Task: estimate the BEEF-vdW result for tetragonal CaAg₅In (space group I4̄m2, #119).
Answer: energy of formation -0.2 eV per atom

Task: estimate the WC result for tetragonal RuSn₂ (space group I4/mcm, #140) (-1% (110) biaxial strain).
Answer: density of states within about 0.2 eV of the Fermi level 0.670 states/eV per atom

Task: estimate the rVV10 result for monoclinic As₂OSe₂ (space group C2/m, #12).
Answer: mean electron mass 0.34 electron masses

Task: estimate the MS2 result for tetragonal CoSn₂ (space group I4/mcm, #140) (+3% strain along [110], no Poisson relaxation).
Answer: density of states within about 0.2 eV of the Fermi level 0.432 states/eV per atom

Task: estimate the PBEsol result for trigonal WTa₂V₃C₃ (space group P3m1, #156).
Answer: lowest optical phonon at the zone centre (negative if imaginary) 62.40 cm⁻¹, resistivity from phonons at 300 K (in the basal plane) 24.59 μΩ cm, resistivity from phonons at 300 K (along c) 19.59 μΩ cm, electron-phonon coupling constant λ 0.236 and electrons' mean free path at 300 K 8.844 nm

Task: estimate the r²SCAN+SOC result for hexagonal SrAgSi (space group P6₃/mmc, #194) (using the SrCuSi cell parameters) (remark: doubtful: the average over energy may be far from the value at the Fermi level itself, and can even change the other way).
Answer: density of states within about 0.2 eV of the Fermi level 0.454 states/eV per atom

Experiment gives NbS (P63/mmc) a volume of 15.42 Å³/atom (diffraction).
Q: What does PBEsol give for hexagonal NbS (space group P6₃/mmc, #194) (wurtzite starting geometry)?
A: The volume is 18 Å³ per atom.

Q: What does LDA+SOC give for trigonal ordered Cd₀.₇₅Hg₀.₂₅S₀.₅Te₀.₅ (space group P3m1, #156) (at a pressure of 6 GPa)?
A: The volume is 26 Å³ per atom.

Q: What does PET-OMat-S (machine-learned potential) give for FeSnSi (space group I4/mmm)?
A: The transverse speed of sound in a polycrystal is 2.989 km/s and the elastic Debye temperature is 393.6 K.

Task: estimate the r2SCAN result for cubic Ba₂NiSeO₆ (space group Fm3̄m, #225) (remark: not the ground state).
Answer: volume 13 Å³ per atom

Task: estimate the HSE06+D3 result for orthorhombic N₃Cl (space group Cmc2₁, #36).
Answer: volume 19 Å³ per atom

Q: What does PBEsol give for monoclinic ordered Mg₀.₇₅Zn₀.₂₅S₀.₅Se₀.₂₅Te₀.₂₅ (space group Pm, #6)?
A: The mean electron mass is 0.19 electron masses.

Q: What does MACE-MPA-0 (machine-learned potential) give for MoNiAl2 (space group Fm-3m) (+3% biaxial strain in the (001) plane)?
A: The volume is 14 Å³ per atom.

Task: estimate the LDA result for trigonal CaMg₂Bi₂ (space group P3̄m1, #164) (+0.75% (0001) biaxial strain).
Answer: energy relative to the unstrained cell 0.974 meV/atom and mean in-plane stress, positive in tension 0.710 GPa

Task: estimate the r²SCAN+SOC result for rhombohedral ScGa₃Se₂Te₄ (space group R3m, #160) (using the ScSb₃Se₂Te₄ cell parameters).
Answer: density of states within about 0.2 eV of the Fermi level 0.330 states/eV per atom

Q: What does LDA give for orthorhombic WAl (space group Cmcm, #63)?
A: The volume is 15 Å³ per atom.

Q: What does r2SCAN give for Cs2YLuS4 (space group P-3m1) (on the lattice of Cs2LaLuS4)?
A: The mean distance to the nearest neighbour is 2.982 Å and the mean distance from the Y site to its 6 nearest neighbours is 2.809 Å.

Q: What does PBEsol give for cubic ZrRuFeSn (space group F4̄3m, #216) (uniaxial strain ∥ [110]: +1.6%)?
A: The density of states within about 0.2 eV of the Fermi level is 0.175 states/eV per atom, the mean Fermi velocity is 2.018 10⁵ m/s, the energy relative to the unstrained cell is 3.225 meV/atom and the uniaxial stress, positive in tension is 4.110 GPa.

Task: estimate the r2SCAN result for rhombohedral CsSr₂O₆I (space group R3̄, #148).
Answer: mean electron mass 0.56 electron masses

Q: What does HSEsol give for monoclinic ordered Cs₁.₅Rb₀.₅LiP (space group Pm, #6)?
A: The calculated band gap is 1.5 eV.

Task: estimate the SCAN+rVV10 result for cubic CuCoP (space group F4̄3m, #216).
Answer: volume 12 Å³ per atom

Q: What does HLE17 give for triclinic InSe₃ (space group P1, #1) (remark: doubtful)?
A: The hole mass (harmonic mean over directions) is 1.231 m_e.

Q: What does PBEsol give for orthorhombic V₃MoSi₂Ge₂ (space group Pmm2, #25)?
A: The energy of formation is -0.3 eV per atom.

Q: What does r2SCAN give for tetragonal CaMgCu (space group I4mm, #107)?
A: The calculated band gap is 0.0 eV.

Q: What does PBEsol+D3(BJ) give for orthorhombic Cu₂In (space group Cmcm, #63) (+1.5% (001) biaxial strain)?
A: The volume is 14 Å³ per atom.

Q: What does HSE06 give for orthorhombic TaPd₂ (space group Immm, #71) (uniaxial strain ∥ [001]: -0.75%)?
A: The lowest optical phonon at the zone centre (negative if imaginary) is 122.1 cm⁻¹.

Task: estimate the PBEsol result for orthorhombic Sc₃Zr₂TiCo₆ (space group Cmmm, #65) (+2.4% (001) biaxial strain).
Answer: volume 15 Å³ per atom

Q: What does r2SCAN give for trigonal ordered Ge₀.₇₅Si₀.₂₅ (space group P3m1, #156) (+2% (0001) biaxial strain)?
A: The strain normal to the (0001) plane is -0.471 %.

Q: What does r2SCAN give for orthorhombic MgNiCu (space group Imma, #74)?
A: The volume is 13 Å³ per atom.

Q: What does r2SCAN give for orthorhombic CrMo₂Co₆Zn₃ (space group Cmmm, #65)?
A: The volume is 12 Å³ per atom.

Q: What does M06-HF give for tetragonal YZnSbO (space group P4/nmm, #129)?
A: The calculated band gap is 5.4 eV.

Task: estimate the PBEsol result for tetragonal ordered Mg₀.₈Zn₀.₂Se (space group I4̄m2, #119).
Answer: energy of formation -1.1 eV per atom